Computed values

We ran r²SCAN on C1 Ge3 Si6 (R3m, #160) and found that its lattice constant a is 3.761 Å, its lattice constant c is 46.23 Å, its density is 3.506 g/cm³ and its mean distance to the nearest neighbour is 2.241 Å.
In experiments on unstrained Cl3 Np1 (P63/m), the density is 5.58 g/cm³. In experiments on unstrained Cl3 Np1 (hexagonal, P63/m), a = 7.42, c = 4.282 Å. When Cl3 Np1 (P63/m, #176) ([0001] axis strained uniaxially by +1%) is calculated with PBEsol, the lattice constant a is 7.253 Å, the lattice constant c is 4.236 Å, the density is 5.910 g/cm³, the mean distance to the nearest neighbour is 2.858 Å, the shortest distance from Cl to its first shell of neighbours is 2.858 Å and the longest distance from Cl to its first shell of neighbours is 2.859 Å.
Experiment gives Cu2SiS3 (Cc) a = 5.29, c = 10.156 Å (low-temperature form, 298 K, on the paper's own axes) and a density of 3.63 g/cm³ (low-temperature). We ran HSE06 on monoclinic Cu2SiS3 (Cc, #9) and found that its lattice constant a is 6.350 Å, its lattice constant b is 11.23 Å, its lattice constant c is 6.300 Å, its density is 3.903 g/cm³, its mean distance to the nearest neighbour is 2.178 Å and its β of the conventional cell is 107.8 °.
When Ga7 In1 S1 Se7 (P3m1, #156) (under an applied pressure of 6 GPa) is calculated with r2SCAN+D3(BJ), the lattice constant a is 3.654 Å, the lattice constant c is 30.15 Å, the density is 5.657 g/cm³, the mean distance to the nearest neighbour is 2.407 Å, the shortest distance from Ga to its first shell of neighbours is 2.332 Å and the longest distance from Ga to its first shell of neighbours is 2.542 Å.
When C1 Si2 Ti2 V2 (Cm, #8) (under an applied pressure of 9 GPa) is calculated with r²SCAN, the lattice constant a is 9.848 Å, the lattice constant b is 2.946 Å, the lattice constant c is 7.164 Å, the density is 5.010 g/cm³, the mean distance to the nearest neighbour is 2.143 Å and the shortest distance from Si to its first shell of neighbours is 2.411 Å.
We ran r2SCAN+D3(BJ) on C2 N2 O6 S2 (C2/c, #15) (under an applied pressure of 3 GPa) and found that its lattice constant a is 6.478 Å, its lattice constant b is 7.513 Å, its lattice constant c is 11.13 Å, its density is 2.610 g/cm³, its mean distance to the nearest neighbour is 1.349 Å and its shortest distance from N to its first shell of neighbours is 1.278 Å.
We ran PBEsol on Ba1 Gd2 Se3 (C2/m, #12) (+1.6% biaxial strain parallel to (100)) and found that its lattice constant a is 7.162 Å, its lattice constant b is 4.252 Å, its lattice constant c is 10.77 Å, its density is 6.976 g/cm³, its mean distance to the nearest neighbour is 2.958 Å and its shortest distance from Ba to its first shell of neighbours is 3.212 Å.
We ran r²SCAN on Ba3 Mg1 Sr5 (Imm2, #44) (+0.75% biaxial strain parallel to (010)) and found that its lattice constant a is 5.096 Å, its lattice constant b is 13.69 Å, its lattice constant c is 13.97 Å, its density is 2.979 g/cm³, its mean distance to the nearest neighbour is 4.015 Å and its shortest distance from Mg to its first shell of neighbours is 3.930 Å.
Experiment gives unstrained In1 N1 Ti2 (P63/mmc) a = 3.077, c = 14.021 Å (powder, X-ray diffraction) and a density of 6.54 g/cm³ (theoretical density from lattice parameters). When In1 N1 Ti2 (P63/mmc, #194) ([1-100] axis strained uniaxially by -1.6%) is calculated with r²SCAN, the lattice constant a is 3.038 Å, the lattice constant c is 14.11 Å, the density is 6.551 g/cm³, the mean distance to the nearest neighbour is 2.306 Å, the shortest distance from In to its first shell of neighbours is 2.973 Å and the longest distance from In to its first shell of neighbours is 3.081 Å.
We ran r²SCAN on Al7 As2 Sb5 (R3m, #160) (+1% biaxial strain parallel to (0001)) and found that its lattice constant a is 4.315 Å, its lattice constant c is 72.95 Å, its density is 4.013 g/cm³, its mean distance to the nearest neighbour is 2.597 Å, its shortest distance from Sb to its first shell of neighbours is 2.655 Å and its longest distance from Sb to its first shell of neighbours is 2.673 Å.
We ran r²SCAN on IrGa (Pnma) and found that its lattice constant a is 6.133 Å, its lattice constant b is 2.964 Å, its lattice constant c is 6.531 Å, its density is 14.66 g/cm³, its mean distance to the nearest neighbour is 2.542 Å and its shortest distance from Ir to another atom is 2.542 Å.
We ran r²SCAN on As3 B2 Ga1 (P63mc, #186) (+1% biaxial strain parallel to (0001)) and found that its lattice constant a is 3.600 Å, its lattice constant c is 17.98 Å, its density is 5.204 g/cm³, its mean distance to the nearest neighbour is 2.145 Å, its shortest distance from As to its first shell of neighbours is 2.080 Å and its longest distance from As to its first shell of neighbours is 2.433 Å.
We ran r²SCAN on Br2 Cl1 Cs2 Hg2 I3 (Pm, #6) ([001] axis strained uniaxially by -0.8%) and found that its lattice constant a is 8.067 Å, its lattice constant b is 6.795 Å, its lattice constant c is 8.668 Å, its density is 4.564 g/cm³, its mean distance to the nearest neighbour is 2.825 Å and its shortest distance from I to its first shell of neighbours is 2.744 Å.
When Ge2 Nb1 Si4 W2 (Fmm2, #42) ([010] axis strained uniaxially by -0.75%) is calculated with r²SCAN, the lattice constant a is 4.638 Å, the lattice constant b is 7.975 Å, the lattice constant c is 13.89 Å, the density is 9.287 g/cm³, the mean distance to the nearest neighbour is 2.628 Å and the shortest distance from Si to its first shell of neighbours is 2.607 Å.
We ran HSE06+D3 on Cl3 Si1 (R-3, #148) (-1.6% biaxial strain parallel to (0001)) and found that its lattice constant a is 6.312 Å, its lattice constant c is 21.32 Å, its density is 1.821 g/cm³, its mean distance to the nearest neighbour is 2.027 Å, its shortest distance from Cl to its first shell of neighbours is 2.027 Å and its longest distance from Cl to its first shell of neighbours is 2.027 Å.
When C6H8N2 (P21/c, #14) (under an applied pressure of 4.5 GPa) is calculated with r2SCAN+D3(BJ), the lattice constant a is 5.016 Å, the lattice constant b is 4.610 Å, the lattice constant c is 10.16 Å, the density is 1.592 g/cm³, the mean distance to the nearest neighbour is 1.147 Å and the shortest distance from N to its first shell of neighbours is 1.327 Å.
When Bi1 Pd2 Te3 (P-3m1, #164) is calculated with r²SCAN, the lattice constant a is 8.184 Å, the lattice constant c is 5.314 Å, the density is 8.669 g/cm³ and the mean distance to the nearest neighbour is 2.714 Å.
We ran r²SCAN on Ge4 Hf1 Ti4 Zr3 (Amm2, #38) (-3.6% biaxial strain parallel to (010)) and found that its lattice constant a is 5.185 Å, its lattice constant b is 5.504 Å, its lattice constant c is 14.38 Å, its density is 7.560 g/cm³, its mean distance to the nearest neighbour is 2.645 Å and its shortest distance from Hf to its first shell of neighbours is 2.675 Å.
When Al2 As2 In3 P3 (R3m, #160) (under an applied pressure of 2 GPa) is calculated with r²SCAN, the lattice constant a is 4.069 Å, the lattice constant c is 50.03 Å, the density is 4.452 g/cm³, the mean distance to the nearest neighbour is 2.462 Å, the shortest distance from P to its first shell of neighbours is 2.339 Å and the longest distance from P to its first shell of neighbours is 2.547 Å.
We ran r²SCAN on YRu (P63/mmc) and found that its lattice constant a is 4.707 Å, its lattice constant c is 4.784 Å, its density is 6.872 g/cm³ and its mean distance to the nearest neighbour is 2.681 Å.
When S1 Se1 Sn1 (P3m1, #156) is calculated with r2SCAN+D3(BJ), the lattice constant a is 3.742 Å, the lattice constant c is 24.34 Å, the density is 5.170 g/cm³ and the mean distance to the nearest neighbour is 2.633 Å.
We ran HSE06+D3 on C6H12Se2 (P-1, #2) (under an applied pressure of 2 GPa) and found that its lattice constant a is 4.222 Å, its lattice constant b is 9.169 Å, its lattice constant c is 10.63 Å, its density is 2.179 g/cm³, its mean distance to the nearest neighbour is 1.183 Å and its shortest distance from C to its first shell of neighbours is 1.086 Å.
We ran r²SCAN on Au1 La1 O4 Ti1 (P4/nmm, #129) (under an applied pressure of 9 GPa) and found that its lattice constant a is 3.615 Å, its lattice constant c is 13.58 Å, its density is 8.374 g/cm³, its mean distance to the nearest neighbour is 2.071 Å and its mean distance from the Au site to its first shell of neighbours is 2.347 Å.
We ran r²SCAN on La2Ru2SnSi (P4mm) and found that its lattice constant a is 4.416 Å, its lattice constant c is 7.185 Å, its density is 7.426 g/cm³ and its mean distance to the nearest neighbour is 2.712 Å.